We ran PBEsol on the (100) facet of BaFe2PAs (I4mm, no. 107) (3.8 Å thin film) (remark: doubtful) and found that its computed direct band gap is 0.235 eV.

We ran MS2 on the (11-20) surface of CuPt-ordered GaAlAs2 (R3m) (4.1 Å film) and found that its computed direct band gap is 2.156 eV.

When the (11-20) facet of 2H-CuInO2 (8.4 Å thin film) is calculated with r2SCAN+D4, the computed direct band gap is 0.404 eV.

Experimentally, bulk ZnS (2H, P63mc) has a band gap of 3.91 eV (2 K, gap at Gamma). When the (11-20) facet of 2H-ZnS (5.7 Å thin film) is calculated with PBEsol, the computed direct band gap is 2.809 eV.

When bulk GaAs (F-43m) is measured, the band gap is 1.42 eV (300 K, bulk). When the (10-10) facet of wurtzite GaAs (3.4 Å thin film) is calculated with HSE06@PBE, the computed direct band gap is 2.660 eV.

We ran r2SCAN+D3(BJ) on an isolated sheet of MoSeTe (Pnma, no. 62) (2-layer stack) and found that its computed direct band gap is 1.309 eV.

When the (100) facet of GeZrO4 (Cmmm, no. 65) (13.2 Å thin film) is calculated with HSE06@PBE, the computed direct band gap is 2.709 eV.

In the lab, bulk WS2 (P63/mmc) shows a smallest direct gap of 2.0 eV (300 K, A exciton transition energy, exciton binding not added). When a sheet of WS2 (P63/mmc) (1 layer) is calculated with PBE, the computed direct band gap is 1.974 eV.

When ordered HfS1.25Se0.75 (Cm, no. 8) is calculated with HSE06@PBE, the computed direct band gap is 1.652 eV.

We ran PBE+D3 on the (001) facet of ordered Ge0.5Si0.5O2 (P-421m, no. 113) (11.2 Å thin film) and found that its computed direct band gap is 0.827 eV.

Experiment gives bulk Cd0.5Zn0.5Se (alloy, F-43m) a band gap of 2.1 eV (experimental value quoted from Adachi's 2009 compilation). We ran PBE on the (11-20) facet of ordered Cd0.5Zn0.5Se (P3m1, no. 156) (6.1 Å thin film) and found that its computed direct band gap is 2.322 eV.

We ran HSE06@PBE on the (010) facet of wolframite InTaO4 (P2/c, no. 13) (17.4 Å thin film) and found that its computed direct band gap is 4.901 eV.